DFT results

ZrNi4As2 (P42/mnm), +2% biaxial strain in the (001) plane, other dimensions held by DFT (PBEsol) -> density of states within about 0.4 eV of the Fermi energy 0.765 states/eV per atom, elastic strain energy 12.37 meV per atom, average in-plane stress (tensile positive) 7.412 GPa
Ge5HfN8 (Pm) by vdW-DF-C09 -> volume per atom 13.3 Å3/atom
ordered Hf0.5Ti0.5Si2 (Amm2), +2% uniaxial strain along [100], other dimensions held by MACE-MPA-0 (machine-learned potential) -> elastic strain energy 6.172 meV per atom, uniaxial stress (tension positive) 6.319 GPa
Mg2CeCu9 (P63/mmc), -1% biaxial strain in the (11-20) plane by DFT (r2SCAN) -> calculated band gap 0.00 eV; vs experiment: unstrained Mg2CeCu9 (P63/mmc): band gap = 0 eV (a metal, no gap)
CaCN2 (R-3m), -2.4% uniaxial strain along [11-20] by DFT (PBE) -> static ε_r 8.3
SnCd5O6 (P31m) by MACE-MPA-0 (machine-learned potential) -> C44 14.33 GPa
NiZnSn2 (P-3m1) by TPSS -> DOS(E_F) 0.381 states/eV per atom, average electron speed at the Fermi level 9.118 10⁵ m/s
PrOCl (P4/nmm) by DFT (LDA) -> volume per atom 17.1 Å3/atom; vs experiment: volume = 18.63 Å³/atom (diffraction)
GeHfO4 (Cmmm) by DFT (PBE) -> calculated minimum direct band gap 1.505 eV
LaCN2Cl (P21/m), +4.5% biaxial strain in the (001) plane by DFT (PBE) -> calculated minimum direct band gap 3.362 eV
Sb4Se3Te3, sheet, +3% biaxial strain in its plane by DFT (LDA) -> EA 5.25 eV
ordered MnSe0.5Te0.5 (P-6m2) by DFT (r2SCAN) -> calculated band gap 0.63 eV; vs experiment: MnSe0.5Te0.5 (alloy, P63mc): band gap = 2.7 eV (film, UV-visible optical transmission)
Ag6TiMn2F18 (P-3m1) by DFT (r2SCAN) -> total magnetic moment per atom 0.22 μB/atom
Ti6GaBSb (P-6), -0.5% uniaxial strain along [0001] by DFT (PBE) -> lattice parameter a 7.011 Å, lattice parameter c 3.389 Å, D_calc 5.633 g/cc, average nearest-neighbour interatomic distance 2.546 Å, smallest first-neighbour distance of gallium 2.731 Å, longest center-to-vertex distance in the Ga coordination polyhedron 2.752 Å
Ta2MoLi (Fm-3m) by DFT (r2SCAN) -> DOS(E_F) 0.765 states/eV per atom, average electron speed at the Fermi level 4.437 10⁵ m/s
LaBiAl2O6 (R32), +2% biaxial strain in the (0001) plane by MACE-MPA-0 (machine-learned potential) -> volume per atom 11.5 Å3/atom
Si2N2O (Cmc21), +1% uniaxial strain along [100] by GLLB-SC -> calculated band gap 7.77 eV
AgCrTe2 (P-3m1) by AM05 -> total magnetic moment per atom 0.78 μB/atom
Ba3Bi2O6 (I4/mmm) by MACE-MPA-0 (machine-learned potential) -> C44 24.39 GPa, Poisson's ratio (Hill) 0.281, longitudinal sound velocity v_l (polycrystalline) 4.023 km/s, transverse sound velocity v_t of the polycrystalline aggregate 2.219 km/s, elastic Debye temperature θ_D 271.4 K
Ga3AlP3As (Amm2), +1.2% uniaxial strain along [100] by DFT (PBE) -> volume per atom 21.7 Å3/atom
Na2TaNbO6 (P4/mmm) by SevenNet-l3i5 (machine-learned potential) -> enthalpy of formation -2.51 eV/atom
InB2N3 (R-3c) by DFT (LDA) (remark: doubtful: it includes the strain energy of another functional's geometry) -> enthalpy of formation -0.79 eV/atom
ordered In0.5Al0.5N (P3m1), -1% uniaxial strain along [0001] by HSE06@PBE -> calculated band gap 2.14 eV; vs experiment: In0.5Al0.5N (alloy, wurtzite, P63mc): optical gap = 2.56 eV (film, sputtered on sapphire, degenerate n-type 10^20-10^21 cm-3, Burstein-Moss shifted)
rhombohedral LaFeO3 (R-3c) by DFT (r2SCAN) -> calculated band gap 0.00 eV
Sr2TiSnO6 (P4/mmm), at 4 GPa by HSE06+D3(BJ)-ATM -> calculated minimum direct band gap 3.940 eV
SiIn (I-4m2), at 1 GPa by DFT (PBEsol) -> density of states within about 0.2 eV of the Fermi energy 0.468 states/eV per atom, average electron speed at the Fermi level 10.49 10⁵ m/s
Sb2GaP3 (P3m1) by SevenNet-l3i5 (machine-learned potential) -> volume per atom 27.9 Å3/atom
PtPd2NiSi4 (P4mm), -3.6% biaxial strain in the (001) plane, other dimensions held by PW91 (remark: doubtful: the k-mesh, or the interpolation on it, may be too coarse) -> density of states within about 0.2 eV of the Fermi energy 0.255 states/eV per atom
zircon-type ScPO4 (I41/amd), -0.75% uniaxial strain along [110] by DFT (PBEsol) -> lattice parameter a 6.575 Å, lattice parameter c 5.793 Å, D_calc 3.712 g/cc, average nearest-neighbour interatomic distance 1.645 Å, smallest first-neighbour distance of scandium 2.148 Å, longest center-to-vertex distance in the Sc coordination polyhedron 2.253 Å; vs experiment: unstrained ScPO4 (tetragonal, I41/amd): a = 6.578, c = 5.79 Å, density = 3.7 g/cm³
W2Mo2BP (P21), +1% uniaxial strain along [100] by PET-MAD-S 1.6 (machine-learned potential) -> volume per atom 14.1 Å3/atom
SrSnO3 (Pm-3m), at 20 GPa by DFT (PBEsol) (remark: without LO-TO splitting) -> highest-frequency Γ mode without LO–TO splitting 845 cm^-1
fcc Ni by DFT (LDA) -> total magnetic moment per atom 0.62 μB/atom; vs experiment: saturation moment per atom = 0.6 μB (bulk value)